Computed values

LDA predicts that Si6CGe5 in Cm has a unit cell dimension a of 10.53 Å, a lattice parameter b of 3.749 Å and a c-axis length of 12.19 Å.

PBEsol gives substitutional Cd on the Sc site in La2ScAlO6 in R-3 (on 1 of 4 sublattice sites) a unit cell dimension a of 5.591 Å, a c-axis length of 13.38 Å, a ⟨d_NN⟩ (dopant site, 6-fold coordination) of 2.191 Å and a volumetric strain based on volume per atom of 1.416 %.

LDA predicts that substitutional O on the C site in TaNb2CN2 in C2 (+2.4% biaxial strain in the (100) plane (indexed on the ordered cell), 1 in 4) has a unit cell dimension a of 6.332 Å, a lattice parameter b of 5.227 Å, a c-axis length of 4.193 Å, a ⟨d_NN⟩ (dopant site, 6-fold coordination) of 2.266 Å and a volumetric strain based on volume per atom of 0.006 %.

PBE gives substitutional Au on the Ag site in AlAgCu2 in P2/m (25% Au doping) a unit cell dimension a of 4.502 Å, a lattice parameter b of 2.898 Å, a c-axis length of 4.525 Å, a ⟨d_NN⟩ (dopant site, 12-fold coordination) of 2.729 Å and a volumetric strain based on volume per atom of 0.029 %.

PBEsol gives a (001) film of HfC (about 12 Å thick) a unit cell dimension a of 3.256 Å, a mean nearest-neighbor separation of 2.265 Å and a separation of the outermost nuclei along the surface normal of 9.278 Å.

r²SCAN predicts that substitutional Te on the Se site (next to 1 Hg and 3 Mg) in ordered Hg0.5Mg0.5Se in P63mc (on 1 of 16 sublattice sites) has a unit cell dimension a of 4.320 Å, a c-axis length of 14.02 Å, a ⟨d_NN⟩ (dopant site, 4-fold coordination) of 2.756 Å and a volumetric strain based on volume per atom of 1.498 %.

PBEsol gives substitutional Cl on the O site in CuO (cupric oxide) in P42/mmc (on 1 of 16 sublattice sites) a unit cell dimension a of 2.930 Å, a c-axis length of 5.175 Å, a ⟨d_NN⟩ (dopant site, 4-fold coordination) of 2.208 Å and a volumetric strain based on volume per atom of 3.707 %.

r²SCAN predicts that SrCu2Sb2 in P4/nmm has a unit cell dimension a of 4.566 Å, a c-axis length of 10.77 Å, a density of 6.777 g/cm3, a mean nearest-neighbor separation of 2.784 Å and a minimum distance between any two atoms of 2.567 Å. As measured, SrCu2Sb2 (P4/nmm) has a = 4.516, c = 10.901 Å (CaBe2Ge2-type tetragonal, 300 K, powder XRD).

PBEsol gives B substituting for Si (site 2 of 13) in GeSi13 in P1 (1 in 26) a unit cell dimension a of 3.799 Å, a lattice parameter b of 6.601 Å, a c-axis length of 11.47 Å, a ⟨d_NN⟩ (dopant site, 4-fold coordination) of 2.058 Å and a volumetric strain based on volume per atom of -3.341 %.

rev-vdW-DF2 predicts that SnGe3S4 in Pm has a unit cell dimension a of 4.307 Å, a lattice parameter b of 3.765 Å and a c-axis length of 10.78 Å.

PBE gives As substituting for S (site 2 of 3) in Pb3Sn2S5 in C2/m (1 in 15) a unit cell dimension a of 13.94 Å, a lattice parameter b of 4.200 Å, a c-axis length of 10.29 Å, a ⟨d_NN⟩ (dopant site, 6-fold coordination) of 2.942 Å and a volumetric strain based on volume per atom of -0.680 %.

PBE+D3(BJ) predicts that substitutional Cr on the Mo site (next to 5 S and 1 Se) in W2Mo2S5Se3 in Cm (on 1 of 4 sublattice sites) (remark: doubtful) has a unit cell dimension a of 25.34 Å, a lattice parameter b of 3.190 Å, a c-axis length of 5.513 Å, a ⟨d_NN⟩ (dopant site, 6-fold coordination) of 2.353 Å and a volumetric strain based on volume per atom of -1.000 %.

PBE+D3(BJ) gives In2Ga2S2TeSe in P31m a unit cell dimension a of 6.712 Å and a c-axis length of 16.44 Å.

r²SCAN gives Mg substituting for Sc (4-fold site) in Sc2GaAlO6 in Cm (12.5% Mg) a unit cell dimension a of 11.84 Å, a lattice parameter b of 3.053 Å, a c-axis length of 6.328 Å, a ⟨d_NN⟩ (dopant site, 4-fold coordination) of 1.954 Å and a volumetric strain based on volume per atom of -0.295 %.

PBEsol predicts that substitutional Mn on the Si site (next to 1 Ge and 3 Si) in ordered Si0.5Ge0.5 in R3m (biaxial ε_∥ = +2.4% in (0001) ({111} in cubic indices), 6.25% Mn) has a unit cell dimension a of 8.044 Å, a c-axis length of 9.475 Å, a ⟨d_NN⟩ (dopant site, 4-fold coordination) of 2.399 Å and a volumetric strain based on volume per atom of -0.644 %.

PBE+D3(BJ) gives Pb substituting for Ti (site 2 of 2) in LiTi3S6 in P-3m1 (1 in 9) a unit cell dimension a of 3.427 Å, a c-axis length of 17.15 Å, a ⟨d_NN⟩ (dopant site, 6-fold coordination) of 2.674 Å and a volumetric strain based on volume per atom of 3.810 %.

PBE gives substitutional Bi on the Pb site (site 1 of 2) in Pb6SeS5 in C2/m (5.56% Bi doping) a unit cell dimension a of 7.416 Å, a lattice parameter b of 12.79 Å, a c-axis length of 7.419 Å, a ⟨d_NN⟩ (dopant site, 6-fold coordination) of 2.909 Å and a volumetric strain based on volume per atom of -0.065 %.

rev-vdW-DF2 gives substitutional Bi on the Te site (site 4 of 4) in ordered W0.5Mo0.5Te2 in P-3m1 (12.5% Bi doping) a unit cell dimension a of 3.503 Å, a c-axis length of 28.71 Å, a ⟨d_NN⟩ (dopant site, 3-fold coordination) of 2.963 Å and a volumetric strain based on volume per atom of 0.077 %.

PBE gives AlInGa2Sb4 in Pm a unit cell dimension a of 6.314 Å, a lattice parameter b of 4.469 Å, a c-axis length of 8.966 Å and a lattice angle β of the conventional cell of 90.03 deg.

PBE predicts that SrWO4 (strontium tungstate) in I41/amd has a unit cell dimension a of 7.771 Å and a c-axis length of 6.926 Å.

r²SCAN gives Ti2PtNiSi2 in Pmn21 a unit cell dimension a of 3.718 Å, a lattice parameter b of 6.239 Å and a c-axis length of 7.193 Å.

LDA gives B2NAs in P3m1 a unit cell dimension a of 2.966 Å, a c-axis length of 4.981 Å, a density of 4.836 g/cm3, a mean nearest-neighbor separation of 1.710 Å and a mean As–neighbor distance (4 nearest neighbors) of 1.958 Å.

PBEsol predicts that substitutional Sn on the In site in HgIn2S4 (mercury indium sulfide) in I41/amd (on 1 of 8 sublattice sites) has a unit cell dimension a of 7.715 Å, a c-axis length of 10.89 Å, a ⟨d_NN⟩ (dopant site, 6-fold coordination) of 2.638 Å and a volumetric strain based on volume per atom of 0.873 %.

LDA predicts that Ba3GeO5 in I4/mcm has a unit cell dimension a of 7.136 Å and a c-axis length of 11.49 Å.

PBE+D3(BJ) predicts that substitutional As on the Se site (site 3 of 4) in HfZrTi2Se8 in P2/m (on 1 of 16 sublattice sites) has a unit cell dimension a of 6.229 Å, a lattice parameter b of 3.594 Å, a c-axis length of 11.81 Å, a ⟨d_NN⟩ (dopant site, 3-fold coordination) of 2.673 Å and a volumetric strain based on volume per atom of -1.353 %.

PBEsol predicts that Mn substituting for Mo in HfMoN2 in P-6m2 (1 in 9) has a unit cell dimension a of 2.987 Å, a c-axis length of 5.474 Å, a ⟨d_NN⟩ (dopant site, 6-fold coordination) of 2.241 Å and a volumetric strain based on volume per atom of 0.074 %.

PBE+D3(BJ) predicts that Sn4S3Se5 in P1 has a unit cell dimension a of 3.774 Å, a lattice parameter b of 6.533 Å and a c-axis length of 12.43 Å.

PBEsol gives substitutional N on the O site in ordered Mg0.5Zn0.5O in R-3m (biaxially strained by +2.4% in the (0001) plane ({111} in cubic notation), substituted fraction 1/14) a unit cell dimension a of 3.079 Å, a c-axis length of 14.37 Å, a ⟨d_NN⟩ (dopant site, 6-fold coordination) of 2.135 Å and a volumetric strain based on volume per atom of -0.217 %.

r²SCAN predicts that substitutional C on the N site (next to 1 Al and 3 In) in ordered In0.5Al0.5N in P3m1 (25% C doping) has a unit cell dimension a of 3.289 Å, a c-axis length of 5.633 Å, a ⟨d_NN⟩ (dopant site, 4-fold coordination) of 2.127 Å and a volumetric strain based on volume per atom of 2.000 %.

PBE predicts that substitutional In on the Pb site in B1 lead sulfide (6.25% In doping) has a unit cell dimension a of 5.996 Å, a ⟨d_NN⟩ (dopant site, 6-fold coordination) of 2.935 Å and a volumetric strain based on volume per atom of -0.579 %.

PBEsol gives zincblende gallium phosphide a unit cell dimension a of 5.439 Å, a density of 4.158 g/cm3, a mean nearest-neighbor separation of 2.355 Å and a minimum distance between any two atoms of 2.355 Å. Experiment gives it a = 5.451 Å (zincblende, 298 K) and a density of 4.138 g/cm³ (cubic, 300 K).

PBEsol predicts that PtPdGe2 in Pmc21 has a unit cell dimension a of 3.644 Å, a lattice parameter b of 6.139 Å, a c-axis length of 5.728 Å, a density of 11.58 g/cm3, a mean nearest-neighbor separation of 2.485 Å and a minimum distance between any two atoms of 2.476 Å.